rock-salt magnesium sulfide (No. 225) was studied in HSE06, where its calculated smallest direct gap equals 4.863 eV.
orthorhombic copper germanate was studied in HSE03 (remark: not the ground state), where its largest spin moment on one atom equals 0.772 μB.
Within PBEsol+DMFT, distrontium cuprate (No. 71) is found to have a largest lasting moment of a d shell in the paramagnet of 0.139 μB, a largest instantaneous moment of a d shell of 0.760 μB and a mass enhancement of the quasiparticles of 1.612.
1T-TiSe2 (P-3m1) (+2.4% uniaxial strain along [1-100], other dimensions held) was studied in HSE06+D3(BJ), where its calculated band gap equals 0.00 eV. In the lab, unstrained TiSe2 (1T, normal state (1x1x1), P-3m1) shows a band gap of 0.07 eV (300 K, earlier equilibrium experiments).
La2MnZnN (No. 123) was studied in HSE06, where its magnetic moment equals 0.00 μB/atom.
Sn2ScSbS5 (R3m) was studied in r²SCAN+rVV10, where its volume equals 25.0 Å³/atom.
Within HSE06, GaAl3N2As2 (No. 156) is found to have a density of states within about 0.2 eV of the Fermi level of 0.057 states/eV per atom.
MgScNO (No. 51) was studied in r²SCAN+D3(BJ)-ATM, where its static dielectric constant equals 14.2.
Within PET-MAD-S 1.6 (machine-learned potential), Cd4SSe2Te (No. 160) is found to have a lowest optical phonon at the zone centre (negative if imaginary) of 41.90 cm⁻¹.
MgIn5O8 (No. 216) was studied in HISS, where its volume equals 13.2 Å³/atom.
K2MgGeTe4 (No. 121) was studied in PBEsol, where its bulk modulus equals 20 GPa.
TaIrRhAl (No. 160) was studied in N12, where its formation energy equals -0.67 eV/atom.
Within HSE06, Ga2AlP2As (Cm) is found to have a calculated band gap of 2.10 eV.
Within r2SCAN, Cd4S2SeTe (No. 12) is found to have a formation energy of -0.60 eV/atom.
Within PBEsol+DMFT, NiIn2 (No. 140) is found to have a largest lasting moment of a d shell in the paramagnet of 0.032 μB, a largest instantaneous moment of a d shell of 0.957 μB and a mass enhancement of the quasiparticles of 1.149.
Ba2GaSbO6 (Fm-3m) was studied in MACE-MPA-0+D3(BJ) (machine-learned potential), where its bulk modulus equals 143 GPa.
Within r2SCAN, CdZn3STe3 (No. 160) is found to have a lowest optical phonon at the zone centre (negative if imaginary) of 49.86 cm⁻¹, a mean electronic relative permittivity of 7.311 and a long-wavelength refractive index (mean over directions) of 2.704.
Within PET-OMat-S (machine-learned potential), Y6In2GaP3 (No. 12) is found to have a formation energy of -1.03 eV/atom.
Within r2SCAN, SnCo3Ge2 (No. 191) is found to have a lowest optical phonon at the zone centre (negative if imaginary) of 101.3 cm⁻¹.
Within PET-MAD-S 1.6 (machine-learned potential), BaPb3Te4 (No. 65) is found to have a formation energy of -0.91 eV/atom.
Li2InAlSe4 (I-4) was studied in PBEsol, where its electron effective mass equals 0.25 m_e.
BeCdZn2Te4 (No. 160) was studied in MACE-MPA-0 (machine-learned potential), where its volume equals 29.6 Å³/atom.
Cu2ZnGeSe2STe (No. 1) was studied in HSE06 (remark: doubtful: it includes the strain energy of another functional's geometry), where its formation energy equals -0.44 eV/atom.
LuAlNb2O8 (No. 8) (in the LuGaNb2O8 lattice) was studied in WC, where its calculated smallest direct gap equals 3.367 eV.